Simulation summary

* monoclinic SrGa₄S₇ (space group C2/c): CAM-B3LYP calculated energy gap 5.78 eV
* trigonal Al₃NPSb (space group P3m1), fixed Ga₃NPSb cell: DFT-PBEsol (remark: doubtful) density of states N(E) averaged over approximately E_F ± 0.2 eV 0.246 states/eV per atom, free-carrier plasma energy in the c direction 2.023 eV, product of resistivity and electron mean free path along the c direction 54.31 10⁻¹⁶ Ω m²
* monoclinic Ca₄Mg₂Sb₃As (space group Cm), fixed Sr₄Mg₂Sb₃As cell: DFT-HSE06 calculated direct band gap 1.527 eV
* tetragonal Nb₆Mo₄CoRu (space group I4/mmm): vdW-DF-cx (remark: doubtful: it includes the strain energy of another functional's geometry) ΔE_f -0.12 eV per atom
* rhombohedral Sr₂STe (space group R-3m): LAK volume 33.2 Å³ per atom
* open-framework silicon (Si24), under biaxial strain of -1% in the (010) plane: mBJ calculated direct band gap 1.196 eV [experiment: unstrained Si (Cmcm): smallest direct gap 1.39 eV (powder, optical absorption edge)]
* rhombohedral KLuTe₂ (space group R-3m): DFT-PBEsol static dielectric constant ε_0 13.4
* monoclinic GeSi₃C₆ (space group Cm), under 10 GPa: r2SCAN+SOC density of states N(E) averaged over approximately E_F ± 0.2 eV 0.138 states/eV per atom